First-principles data

Compound, Symmetry, Theory, Result, expt.
UAl3, Pm-3m, BLYP, spin moment of U 2.14 μB, -
orthorhombic I, Cmce, r2SCANh, calculated least direct gap 1.95 eV, band gap = 1.3 eV
La4Cu6MnS10, P-1, revTPSS, lattice constant a 6.495 Å; lattice constant b 7.295 Å; lattice constant c 8.803 Å; cell angle α 83.20 degrees; cell angle β 74.07 degrees; cell angle γ 89.77 degrees, -
xenotime YPO4, I41/amd, r2SCAN+D3, formation energy -3.34 eV per atom, -
TiRh3, Pm-3m, optB86b-vdW, formation energy -0.64 eV per atom, -
eta-AuSn4, Ccce, PBE+D3, formation energy -0.09 eV per atom, "AuSn4 (Aea2): formation enthalpy = -39.5 kJ/mol, or -0.0819 eV per atom (by solution calorimetry)"
Nd3Ga3Ge2O10S3, P-62c, vdW-DF2, formation energy -2.28 eV per atom, -
C1b MnNiSb, -, vdW-DF3-opt2, spin moment of Mn 3.57 μB; spin moment of Ni 0.30 μB, "ordered moment = 3.85 μB (half-Heusler, for Mn, spin moment only, XMCD sum rules), ordered moment = 0.19 μB (for Ni, 15 K, polarized neutron scattering)"
alpha-SnO, P4/nmm, HSEsol, calculated band gap 0.28 eV, band gap = 0.7 eV
EuCd2P2, P-3m1, vdW-DF3-opt2, volume 22.6 Å³ per atom, -
L12-ordered CoPt3, -, HSEsol, magnetic moment 0.82 μB per atom, saturation moment per atom = 0.7 μB
rhombohedral TiF3, -, vdW-DF-cx, spin moment of Ti 0.72 μB, -